At the r²SCAN level, NiSi in Pmmn shows a lattice parameter a of 2.991 Å, a unit-cell parameter b of 3.251 Å, a cell parameter along the c axis of 4.663 Å, a ρ_calc of 6.357 g/cm³, an avg. NN distance r_NN of 2.329 Å and a min. Si–1NN distance of 2.329 Å. As measured, it has a = 3.021 Å (synchrotron powder XRD, on the paper's own axes). As measured, NiSi (B31 (MnP type), Pnma) has a density of 5.86 g/cm³.

According to SCAN+rVV10, monoclinic silicon disulfide in P2_1/c, monoclinic has a cell volume per atom of 22.8 Å³/atom. Experiment gives SiS2 (I-42d) a volume of 21.34 Å³/atom (diffraction).

According to GGA-PBEsol, WRh5Al4 in P4/mmm has a minimum optical phonon frequency ω_min at the Γ point (imaginary modes negative) of 70.71 cm^-1.

At the GGA-PBEsol level, Ta4NbW in C2/m (+0.8% biaxial strain in the (010) plane) shows a cell volume per atom of 17.4 Å³/atom.

At the GGA-PBEsol level, monoclinic Sc4SbTe4 in C2/m, monoclinic (remark: without LO-TO splitting) shows a highest phonon wavenumber at q = 0 (without LO–TO splitting) of 232 cm^-1.

At the LDA level, Al2Cu3Ge in R-3m shows a density of states within about 0.2 eV of the Fermi energy of 0.360 states/eV per atom.

At the r²SCAN level, SnPbSi2O8 in C2/m shows a hole effective mass (harmonic mean over directions) of 1.460 m_e.

According to MACE-MPA-0 (machine-learned potential), orthorhombic ZrAgZnIn in Cmm2, orthorhombic has a highest Γ-point phonon frequency of the simulation cell of 160.8 cm^-1.

At the GGA-PBEsol level, CaGeTe2 in Pm shows a Debye temperature Θ_D from the average sound velocity of 207.6 K.

According to r2SCAN+D3(BJ), monoclinic ordered Y2Se0.5S2.5 in Cm, monoclinic (remark: doubtful: it includes the strain energy of another functional's geometry) has an energy of mixing ΔE_mix (reference states: Y2Se3 and Y2S3, both in space group C2/m) of -1.798 meV atom⁻¹.

At the GGA-PBEsol level, orthorhombic HfZr2N2 in Immm, orthorhombic shows a longitudinal wave velocity of the polycrystalline aggregate of 6.149 km s⁻¹, a shear sound speed (polycrystalline) of 3.439 km s⁻¹ and a Debye temperature Θ_D from the average sound velocity of 471.9 K.

At the DD-PBE0 level, orthorhombic InGa2N3 in Imm2, orthorhombic (+2% biaxial strain in the (100) plane) shows a theoretical E_g^dir of 1.185 eV.

At the EAM (force field) level, tetragonal Ta4NiCo in I422, tetragonal (remark: without LO-TO splitting) shows a highest phonon wavenumber at q = 0 (without LO–TO splitting) of 302 cm^-1.

At the MACE-MPA-0 (machine-learned potential) level, hexagonal Ti3Rh2CoAl3 in P-62m, hexagonal shows a cell volume per atom of 14.8 Å³/atom.

At the MACE-MPA-0 (machine-learned potential) level, tetragonal Sc2AsSe in P4/mmm, tetragonal shows a stiffness matrix element C44 of 40.76 GPa, a Poisson's ratio (Voigt–Reuss–Hill average) of 0.220, a longitudinal wave velocity of the polycrystalline aggregate of 5.617 km s⁻¹, a shear sound speed (polycrystalline) of 3.367 km s⁻¹ and a Debye temperature Θ_D from the average sound velocity of 406.3 K.

At the HSEsol level, CsAuS2 in P4/mbm shows a theoretical E_g^dir of 2.441 eV.